| formula | space group | case | method | remark | result | measured |
|---|---|---|---|---|---|---|
| rhombohedral PbSnSe2Te | R3m, #160 | ultrathin sheet, 1-layer-thick film | rev-vdW-DF2 | - | mean density of states in a window of roughly ±0.2 eV centred on EF 0.443 states/eV per atom | - |
| orthorhombic MgCuAl2 | Cmcm, #63 | Li_{Mg} center, 1 out of 12 | r2SCAN meta-GGA | - | mean density of states in a window of roughly ±0.4 eV centred on EF 0.251 states/eV per atom | - |
| rhombohedral ZnSiS3 | R3m, #160 | ultrathin sheet, 1-layer-thick film | PBE+D3(BJ) | - | enthalpy of formation -0.51 eV per atom | - |
| orthorhombic Pb3S2Se | Immm, #71 | - | PET-MAD-S 1.6 (machine-learned potential) | without LO-TO splitting | ω_max(Γ) 200 cm^-1 | - |
| P | - | sheet, under +0.8% of biaxial strain in its plane | r2SCAN meta-GGA | - | electron affinity χ 4.08 eV | - |
| Cd2SeTe | P-4m2 | - | DFT-LDA | - | unit-cell parameter a 4.409 Å; unit-cell parameter c 6.202 Å | - |
| rock-salt tantalum carbide | Fm-3m, #225 | C_{i}^{0} center, 32-atom simulation cell, C-rich chemical potentials | DFT (PBE) | - | formation enthalpy 5.43 eV | - |
| α-titanium nitride iodide | Pmmn, #59 | - | PBE+D3(BJ) | - | unit-cell parameter a 3.503 Å; b 3.947 Å; unit-cell parameter c 8.860 Å | a = 3.515, b = 3.941 Å (quoted experiment, on the paper's own axes) |
| rhombohedral ScBi2AlO6 | R3, #146 | - | MACE-MPA-0 (machine-learned potential) | - | V/N 13.5 Å^3/atom | - |
| Ti2SSe3 | P3m1 | Sc substituting for Ti (next to 6 Se), 1 in 8 | PBE+D3(BJ) | - | mean density of states in a window of roughly ±0.4 eV centred on EF 0.495 states/eV per atom | - |
| tetragonal AgNiCuAl | P4mm, #99 | - | PET-OMat-S (machine-learned potential) | - | V/N 13.5 Å^3/atom | - |
| rhombohedral InF3 (indium fluoride) | R-3c, #167 | - | DFT (PBEsol) | doubtful | unit-cell parameter a 5.406 Å | a = 5.419, c = 14.43 Å (VF3 type) |
| ordered In0.5Ga0.5Se | - | ultrathin sheet | rev-vdW-DF2 | - | electron affinity χ 4.59 eV | - |
| WMo2 | Fmmm | (001) surface, 6.7 Å film | DFT-LDA | - | mean density of states in a window of roughly ±0.2 eV centred on EF 0.956 states/eV per atom | - |
| ZrTiS2Se2 | P-3m1 | neutral S vacancy, 24-atom cell | DFT-LDA | - | mean density of states in a window of roughly ±0.4 eV centred on EF 0.410 states/eV per atom | - |
| orthorhombic ordered Al1.5Ga0.5NAs | Fmm2, #42 | - | WC | doubtful: it includes the strain energy of another functional's geometry | alloy formation enthalpy from the P-4m2 parent compounds Ga2NAs and Al2NAs -6.183 meV per atom | - |
| monoclinic SnPtSe4 | P2_1/m, #11 | - | rev-vdW-DF2 | - | V/N 23.8 Å^3/atom | - |
| galena (PbS) | Fm-3m | (110) surface, 18.8 Å film | DFT-LDA | - | vacuum work function 4.45 eV | PbS (Fm-3m): work function 4.8 eV |
| monoclinic GeSSe | P2/m, #10 | ultrathin sheet, number of layers: 2 | PBE+D3(BJ) | - | energy of cleavage 0.37 J m-2 | - |
| rhombohedral NbSSe | R3m, #160 | ultrathin sheet, number of layers: 4 | vdW-DF | - | mean density of states in a window of roughly ±0.2 eV centred on EF 0.906 states/eV per atom | - |
| monoclinic TiPdSi2 | P2_1/m, #11 | (010) face, thickness t = 7.0 Å | DFT-LDA | - | mean density of states in a window of roughly ±0.2 eV centred on EF 0.601 states/eV per atom | - |
| ScCu2InO4 | P-3m1 | neutral In vacancy, under -1% of biaxial strain in the (0001) plane, 32-atom cell | DFT (PBEsol) | - | mean radial shift ⟨Δr⟩ of the defect's first neighbours (negative if inward) 0.164 Å; largest atomic shift in the host crystal 0.293 Å | - |
| monoclinic HgZn5Te6 | Cm, #8 | - | r2SCAN meta-GGA | - | shortest interatomic contact 2.632 Å | - |
| hexagonal TiMoS4 | P-6m2, #187 | P_{S} center (next to 3 Mo), 1 out of 16 | PBE+D3(BJ) | - | energy of substitution 1.71 eV | - |